Compound	Symmetry	System	Method	Remark	Result	measured
H2FeO2	P-3m1, no. 164	-	rev-vdW-DF2	-	shear modulus (Hill average) 31.09 GPa; Young's modulus (Hill average) 79.07 GPa; elastic constant C11 117.4 GPa; elastic constant C12 44.24 GPa; elastic constant C13 34.11 GPa; elastic constant C33 75.13 GPa	-
Hf4Pt3Pd	Pm	-	SevenNet-0 (machine-learned potential)	-	shear modulus (Hill average) 23.70 GPa; Young's modulus (Hill average) 67.71 GPa; Poisson's ratio (Hill average) 0.428; longitudinal speed of sound in a polycrystal 3.486 km/s; transverse speed of sound in a polycrystal 1.233 km/s; elastic Debye temperature 157.1 K	-
Ni2GeS4	Fd-3m, no. 227	-	GGA-PBEsol	doubtful	shear modulus (Hill average) 18.24 GPa; Young's modulus (Hill average) 51.57 GPa; Poisson's ratio (Hill average) 0.414	-
WC-type MoN	P-6m2	-	SevenNet-l3i5 (machine-learned potential)	-	shear modulus (Hill average) 105.5 GPa; Young's modulus (Hill average) 288.0 GPa; elastic constant C11 481.2 GPa; elastic constant C12 274.1 GPa; elastic constant C13 258.8 GPa; elastic constant C33 674.4 GPa	MoN (P63mc): shear modulus 190 GPa (ultrasonic sound velocities)
BaAl2HfO6	R-3	-	MACE-MPA-0+D3(BJ) (machine-learned potential)	-	shear modulus (Hill average) 46.11 GPa; Young's modulus (Hill average) 120.6 GPa; elastic constant C11 245.4 GPa; elastic constant C12 83.51 GPa; elastic constant C13 40.48 GPa; elastic constant C33 156.7 GPa	-
La4CuAg2In	R-3m, no. 166	-	PET-MAD-S 1.6 (machine-learned potential)	-	shear modulus (Hill average) 12.49 GPa; Young's modulus (Hill average) 34.72 GPa; elastic constant C11 69.90 GPa; elastic constant C12 49.21 GPa; elastic constant C13 37.63 GPa; elastic constant C33 84.16 GPa	-
Sn3Cd4SeTe6	C2/m, no. 12	-	PET-OMat-S (machine-learned potential)	-	shear modulus (Hill average) 19.23 GPa; Young's modulus (Hill average) 49.63 GPa; Poisson's ratio (Hill average) 0.291; longitudinal speed of sound in a polycrystal 3.150 km/s; transverse speed of sound in a polycrystal 1.711 km/s; elastic Debye temperature 183.3 K	-
nickel(II) niobate	Cmmm, no. 65	-	SevenNet-0 (machine-learned potential)	not the ground state	shear modulus (Hill average) 63.69 GPa; Young's modulus (Hill average) 169.6 GPa; Poisson's ratio (Hill average) 0.331; longitudinal speed of sound in a polycrystal 6.906 km/s; transverse speed of sound in a polycrystal 3.468 km/s; elastic Debye temperature 507.8 K	-
Mg5Co6Al	Immm, no. 71	-	MACE-MPA-0 (machine-learned potential)	-	shear modulus (Hill average) 37.18 GPa; Young's modulus (Hill average) 97.68 GPa; Poisson's ratio (Hill average) 0.314; longitudinal speed of sound in a polycrystal 5.210 km/s; transverse speed of sound in a polycrystal 2.715 km/s; elastic Debye temperature 377.3 K	-
Rb2NaP	P6_3/mmc, no. 194	-	vdW-DF3-opt2	-	shear modulus (Hill average) 9.59 GPa; Young's modulus (Hill average) 24.07 GPa; elastic constant C11 32.12 GPa; elastic constant C12 12.20 GPa; elastic constant C13 10.05 GPa	-
Pt3Cu7	Amm2, no. 38	-	EAM (force field)	-	shear modulus (Hill average) 47.62 GPa; Young's modulus (Hill average) 129.2 GPa; Poisson's ratio (Hill average) 0.357; longitudinal speed of sound in a polycrystal 3.901 km/s; transverse speed of sound in a polycrystal 1.841 km/s; elastic Debye temperature 268.1 K	-
Cr2ZnC	R-3m, no. 166	-	SevenNet-0 (machine-learned potential)	-	shear modulus (Hill average) 50.72 GPa; Young's modulus (Hill average) 137.1 GPa; elastic constant C11 227.7 GPa; elastic constant C12 117.2 GPa; elastic constant C13 114.8 GPa; elastic constant C33 232.9 GPa	-
BaPbTeO6	P312	-	MACE-MPA-0 (machine-learned potential)	-	shear modulus (Hill average) 30.78 GPa; Young's modulus (Hill average) 81.08 GPa; elastic constant C11 158.6 GPa; elastic constant C12 86.97 GPa; elastic constant C13 32.97 GPa; elastic constant C33 91.50 GPa	-
In2B4AsPSb4	Cm, no. 8	-	PET-OMAD-S (machine-learned potential)	-	shear modulus (Hill average) 26.05 GPa; Young's modulus (Hill average) 67.40 GPa; Poisson's ratio (Hill average) 0.294; longitudinal speed of sound in a polycrystal 3.883 km/s; transverse speed of sound in a polycrystal 2.098 km/s; elastic Debye temperature 255.8 K	-
IrRhPt4Al8	P2/m	-	PET-OMat-S (machine-learned potential)	-	shear modulus (Hill average) 85.63 GPa; Young's modulus (Hill average) 218.6 GPa; Poisson's ratio (Hill average) 0.276; longitudinal speed of sound in a polycrystal 5.286 km/s; transverse speed of sound in a polycrystal 2.938 km/s; elastic Debye temperature 391.2 K	-
Y3FeGa5	P-62m, no. 189	-	SevenNet-l3i5 (machine-learned potential)	-	shear modulus (Hill average) 28.88 GPa; Young's modulus (Hill average) 76.72 GPa; elastic constant C11 101.4 GPa; elastic constant C12 51.90 GPa; elastic constant C13 62.61 GPa; elastic constant C33 118.2 GPa	-
carbon dioxide	P4_2/mnm, no. 136	at 4 GPa	r2SCAN+rVV10	-	shear modulus (Hill average) 12.45 GPa; Young's modulus (Hill average) 33.47 GPa; elastic constant C11 40.37 GPa; elastic constant C12 35.37 GPa; elastic constant C13 29.56 GPa	CO2 (solid, Pa-3) at ambient pressure: Young's modulus 13.12 GPa (80 K)
WTiIr2O8	Cmm2, no. 35	-	PET-OMat-S (machine-learned potential)	-	shear modulus (Hill average) 97.47 GPa; Young's modulus (Hill average) 256.5 GPa; Poisson's ratio (Hill average) 0.316; longitudinal speed of sound in a polycrystal 6.291 km/s; transverse speed of sound in a polycrystal 3.265 km/s; elastic Debye temperature 485.4 K	-
Ag8Al	I4/mmm, no. 139	-	GFN1-xTB (tight binding)	-	shear modulus (Hill average) 17.27 GPa; Young's modulus (Hill average) 49.02 GPa; elastic constant C11 126.7 GPa; elastic constant C12 81.27 GPa; elastic constant C13 94.46 GPa; elastic constant C33 113.1 GPa	-
Sc4CoGa3	Pmm2, no. 25	-	PET-OMat-S (machine-learned potential)	-	shear modulus (Hill average) 36.83 GPa; Young's modulus (Hill average) 95.54 GPa; Poisson's ratio (Hill average) 0.297; longitudinal speed of sound in a polycrystal 5.081 km/s; transverse speed of sound in a polycrystal 2.731 km/s; elastic Debye temperature 341.3 K	-
SnGe4SiN8	I-4	-	PET-OMat-S (machine-learned potential)	-	shear modulus (Hill average) 85.29 GPa; Young's modulus (Hill average) 220.6 GPa; elastic constant C11 246.7 GPa; elastic constant C12 143.2 GPa; elastic constant C13 142.1 GPa; elastic constant C33 253.3 GPa	-
K5AuO2Se	P4/mmm	-	GGA-PBEsol	-	shear modulus (Hill average) 12.42 GPa; Young's modulus (Hill average) 32.25 GPa; elastic constant C11 49.39 GPa; elastic constant C12 7.87 GPa; elastic constant C13 14.82 GPa	-
LiSnNO	Pmmn, no. 59	-	GGA-PBEsol	-	shear modulus (Hill average) 74.89 GPa; Young's modulus (Hill average) 184.5 GPa; Poisson's ratio (Hill average) 0.232; longitudinal speed of sound in a polycrystal 5.951 km/s; transverse speed of sound in a polycrystal 3.517 km/s	-
Li2BaCrO4	I-42m, no. 121	-	HSE06 hybrid DFT	-	shear modulus (Hill average) 31.41 GPa; Young's modulus (Hill average) 83.59 GPa; elastic constant C11 134.5 GPa; elastic constant C12 70.50 GPa; elastic constant C13 55.03 GPa; elastic constant C33 115.7 GPa	-
Nb4Ni3	P6/mmm, no. 191	-	PET-OMat-S (machine-learned potential)	-	shear modulus (Hill average) 87.50 GPa; Young's modulus (Hill average) 226.3 GPa; elastic constant C11 312.4 GPa; elastic constant C12 140.1 GPa; elastic constant C13 93.77 GPa; elastic constant C33 360.4 GPa	-
NbCu8	I4/mmm	-	PET-OMat-S (machine-learned potential)	-	shear modulus (Hill average) 33.74 GPa; Young's modulus (Hill average) 93.76 GPa; elastic constant C11 182.6 GPa; elastic constant C12 99.76 GPa; elastic constant C13 139.0 GPa; elastic constant C33 154.4 GPa	-
Ni2Cu7	P-31m	-	EAM (force field)	-	shear modulus (Hill average) 58.92 GPa; Young's modulus (Hill average) 154.1 GPa; elastic constant C11 233.7 GPa; elastic constant C12 93.64 GPa; elastic constant C13 74.17 GPa; elastic constant C33 250.6 GPa	-
Co5Ni2Si2Ge2	P3m1, no. 156	-	PET-OMat-S (machine-learned potential)	-	shear modulus (Hill average) 52.74 GPa; Young's modulus (Hill average) 143.7 GPa; elastic constant C11 289.9 GPa; elastic constant C12 195.3 GPa; elastic constant C13 84.03 GPa; elastic constant C33 277.2 GPa	-
InB4P2As3	Imm2	-	PET-MAD-S 1.6 (machine-learned potential)	-	shear modulus (Hill average) 91.11 GPa; Young's modulus (Hill average) 218.5 GPa; Poisson's ratio (Hill average) 0.199; Vickers hardness (empirical estimate) 13.76 GPa; longitudinal speed of sound in a polycrystal 7.002 km/s; transverse speed of sound in a polycrystal 4.291 km/s	-
Lu2RuIr	Fm-3m, no. 225	-	HSE06 hybrid DFT	doubtful: differences from other cells or methods may come from unequal k-meshes, smearings or other settings	shear modulus (Hill average) 81.61 GPa; Young's modulus (Hill average) 206.4 GPa; elastic constant C11 267.8 GPa; elastic constant C12 85.62 GPa; elastic constant C44 75.84 GPa	-
BaFeIrO6	P312, no. 149	at 1.5 GPa	GGA-PBEsol	-	shear modulus (Hill average) 39.37 GPa; Young's modulus (Hill average) 105.3 GPa; elastic constant C11 221.1 GPa; elastic constant C12 129.7 GPa; elastic constant C13 65.16 GPa; elastic constant C33 110.8 GPa	-
H3Se2	P1	-	rev-vdW-DF2	-	shear modulus (Hill average) 5.05 GPa; Young's modulus (Hill average) 12.64 GPa; Poisson's ratio (Hill average) 0.250	-